Calculated properties

| compound | symmetry | functional | result | experiment |
|---|---|---|---|---|
| Al2Cu3Ru3 | R-3m | PET-OMat-S (machine-learned potential) | elastic tensor component C44 39.93 GPa | - |
| 2H-GaP | - | GFN1-xTB (tight binding) | elastic tensor component C44 31.51 GPa; Poisson's ratio (Hill) 0.264; empirically predicted hardness H_V 5.843 GPa; polycrystalline longitudinal sound velocity 5.704 km s⁻¹; isotropic aggregate V_S 3.230 km s⁻¹; elastic Debye temperature θ_D 378.6 K | GaP (F-43m): Poisson's ratio = 0.244 (isotropic average of measured elastic constants), Knoop hardness = 9.45 GPa (25 g load, varies by ±1550 MPa with indenter orientation), longitudinal speed of sound = 6.3 km/s, transverse speed of sound = 3.75 km/s; GaP (zincblende, F-43m): Debye temperature = 456 K |
| LaZn | Pm-3m | DFT (PBEsol) | elastic tensor component C44 39.22 GPa; Poisson's ratio (Hill) 0.284; polycrystalline longitudinal sound velocity 3.632 km s⁻¹; isotropic aggregate V_S 1.994 km s⁻¹; elastic Debye temperature θ_D 226.0 K | - |
| AlInP2 | P3m1 | GFN1-xTB (tight binding) | elastic tensor component C44 22.39 GPa; Poisson's ratio (Hill) 0.315; empirically predicted hardness H_V 4.371 GPa; polycrystalline longitudinal sound velocity 5.492 km s⁻¹; isotropic aggregate V_S 2.855 km s⁻¹; elastic Debye temperature θ_D 330.6 K | - |
| rock-salt HfN | Fm-3m | PW91 | elastic tensor component C44 116.8 GPa; Poisson's ratio (Hill) 0.259; polycrystalline longitudinal sound velocity 5.936 km s⁻¹; isotropic aggregate V_S 3.386 km s⁻¹; elastic Debye temperature θ_D 493.8 K | C44 = 150 GPa (295 K, neutron scattering), Poisson's ratio = 0.25 (cubic), Debye temperature = 421 K (calorimetric) |
| TaNb3C2N2 | R-3m | MACE-MPA-0 (machine-learned potential) | elastic tensor component C44 170.0 GPa; Poisson's ratio (Hill) 0.349; polycrystalline longitudinal sound velocity 7.185 km s⁻¹; isotropic aggregate V_S 3.458 km s⁻¹; elastic Debye temperature θ_D 518.1 K | - |
| CNb | F-43m | DFT (PBE) | elastic tensor component C44 72.32 GPa; Poisson's ratio (Hill) 0.354; polycrystalline longitudinal sound velocity 6.959 km s⁻¹; isotropic aggregate V_S 3.310 km s⁻¹; elastic Debye temperature θ_D 456.7 K | CNb (NaCl type, Fm-3m): Debye temperature = 637 K (298 K, diffraction, X-ray Debye-Waller factors); CNb (cubic, Fm-3m): Poisson's ratio = 0.22 (293 K) |
| Si5Sn3 | P-43m | DFT-LDA | elastic tensor component C44 57.66 GPa | - |